DFT results

trigonal ScCuS₂ [P3m1] / PBEsol0 / calculated band-gap energy 2.45 eV [experimental value: band gap 2.05 eV (powder, diffuse reflection spectroscopy)]
cubic magnesium arsenide [Pn3̄m] / PW91 / V/N 24.6 Å³ per atom [experimental value: volume 22.70 Å³/atom (diffraction)]
orthorhombic Hf₂Zr₃Ti₃Si₈ [Pmm2] / SCAN / DOS near E_F (about ±0.4 eV) 0.461 states/eV per atom
Cs6OBr4 [R-3c] / rev-vdW-DF2 / calculated minimum direct band gap 1.894 eV
orthorhombic lithium iron nitride [Ibam], at 8 GPa / RPBE (remark: doubtful) / V/N 8.7 Å³ per atom
SnSi4C5 [R3m] / GFN1-xTB (tight binding) (remark: without LO-TO splitting) / ω_max(Γ) 877 cm^-1
Ta2RuCN2 [Cm] / DFT-LDA / DOS near E_F (about ±0.2 eV) 0.305 states/eV per atom
trigonal ordered Sc₀.₅Ga₀.₅N [P3m1] / DFT (PBEsol) / heat of formation -1.08 eV/atom
orthorhombic ordered Ge₁.₅Si₁.₅N₄ [Imm2], under biaxial strain of +1% in the (001) plane / r2SCAN meta-GGA / strain energy per atom 2.816 meV per atom / mean in-plane normal stress in the tension-positive convention 5.134 GPa
Rb3KMn2O6 [P63/mcm] / PBE+U / max. atomic spin moment m_s 3.600 μB
hexagonal ReSeTe [P6̄m2] / r²SCAN+rVV10 / DOS near E_F (about ±0.2 eV) 0.659 states/eV per atom / spin polarization near E_F 38.86 % / max. atomic spin moment m_s 0.936 μB
boron nitride, nanosheet / r2SCAN meta-GGA / E_vac − E_CBM 0.81 eV
wurtzite indium antimonide, under biaxial strain of +2% in the (0001) plane / DFT (PBEsol) (remark: without LO-TO splitting) / ω_max(Γ) 167 cm^-1 [experimental value: unstrained InSb (F-43m): highest zone-centre phonon 184.8 cm⁻¹]
Al6InN7 [R-3m] / PET-OMat-S (machine-learned potential) / V/N 9.0 Å³ per atom
LaYGa2O6 [P4/mmm], at 4 GPa / DFT (PBEsol) / volume strain ε_V -1.917 %
hexagonal ordered Sn₀.₅Ge₀.₅ [P6₃/mmc], at 6 GPa / DFT (PBE) / density of states at the Fermi level 0.515 states/eV per atom
RhCuAl2 [P4/mmm] / DFT (PBE) (remark: without LO-TO splitting) / ω_max(Γ) 352 cm^-1
rhodochrosite (manganese carbonate) / r2SCAN meta-GGA / V/N 10.2 Å³ per atom [experimental value: volume 10.28 Å³/atom (diffraction)]
YSc7N8 [P2/m], -3% biaxial strain in the (001) plane / revPBE / V/N 11.5 Å³ per atom
tetragonal NaNdO₂ [I4₁/amd] / DFT (PBE) / heat of formation -2.60 eV/atom
Fe2CoCu [P2/m], +3.6% biaxial strain in the (001) plane, other dimensions held / LAK / DOS near E_F (about ±0.2 eV) 0.656 states/eV per atom / Fermi velocity averaged over the Fermi surface 3.765 10⁵ m/s / spin polarization near E_F -61.50 % / max. atomic spin moment m_s 3.063 μB
orthorhombic PtPdVSi [Pmc2₁] / LAK (remark: doubtful: it includes the strain energy of another functional's geometry) / heat of formation -0.31 eV/atom
tetragonal Ni₆SbSe₂ [I4mm] / DFT-LDA / DOS near E_F (about ±0.2 eV) 0.809 states/eV per atom
rhombohedral MgNi₃O₄ [R3̄m] / DFT (PBEsol) / magnetization M 0.00 μB per atom